First-principles data

formula & space group & system & functional & remark & result & experimental value \\
\hline
SnCa$_{6}$Sr$_{6}$Si$_{5}$ & P$\bar{6}$, no. 174 & (0001)-plane biaxial strain: +1.5% & PBE0 & - & computed min. direct gap 0.966 eV & - \\
BiScS$_{3}$ & R3c, no. 161 & +2% biaxial strain in (0001), no Poisson relaxation & HSE06 & - & computed min. direct gap 2.606 eV; energy relative to the unstrained structure 6.850 meV atom⁻¹; mean biaxial stress (tension positive) 2.352 GPa & - \\
AlInZn$_{4}$O$_{7}$ & P6$_{3}$/mmc, no. 194 & uniaxially strained by -0.8% along [1$\bar{1}$00] & PBEsol & - & computed min. direct gap 1.235 eV & - \\
cubic SnK$_{2}$Cl$_{6}$ & - & +2% biaxial strain in (001), no Poisson relaxation & r2SCAN & - & computed min. direct gap 3.021 eV & - \\
WLiKO$_{4}$ & I$\bar{4}$, no. 82 & - & evGW0@r2SCAN & - & computed min. direct gap 7.672 eV & - \\
spinel Al$_{2}$CdO$_{4}$ & - & under 4 GPa pressure & GW (G0W0 from PBE) & - & computed min. direct gap 4.915 eV & - \\
Sn$_{2}$NaYS$_{4}$ & P2/m, no. 10 & - & LAK & - & computed min. direct gap 1.193 eV & - \\
La2O3 & Pnma & - & PBE0 & - & computed min. direct gap 4.812 eV & La2O3 (C-form, Ia-3): optical gap 5.6 eV (film, onset of strong absorption, UV absorption edge) \\
HfSnS4 & P-3m1 & - & rVV10 & - & computed min. direct gap 1.381 eV & - \\
ZrAl$_{2}$ZnN$_{4}$ & Pm, no. 6 & - & HSE06@PBE & - & computed min. direct gap 3.804 eV & - \\
PbGe4SiN8 & I-4 & +1.6% uniaxial strain along [001] & LDA & - & computed min. direct gap 1.393 eV & - \\
SnCu$_{2}$S$_{2}$Te & Imm2, no. 44 & - & PBEsol0 & - & computed min. direct gap 1.618 eV & - \\
antiperovskite SnSr$_{3}$O & - & +3% shear, axes [110] and [001] & mBJ & doubtful: the gap is so narrow that the bands may be crossed or inverted & computed min. direct gap 0.109 eV & - \\
C$_{7}$H$_{5}$NS$_{5}$ & P$\bar{1}$, no. 2 & uniaxially strained by -1.5% along [100] & vdW-DF3-opt2 & - & computed min. direct gap 1.207 eV & - \\
AlGa$_{3}$Se$_{3}$S & P3m1, no. 156 & - & HSE06+D3 & - & computed min. direct gap 2.255 eV & - \\
HgYCsSe$_{3}$ & Cmcm, no. 63 & +1.5% strain along [010], no Poisson relaxation & evGW0@r2SCAN & - & computed min. direct gap 2.693 eV & unstrained HgYCsSe3 (Cmcm): band gap 2.54 eV (single crystal, (001) face, single-crystal optical absorption) \\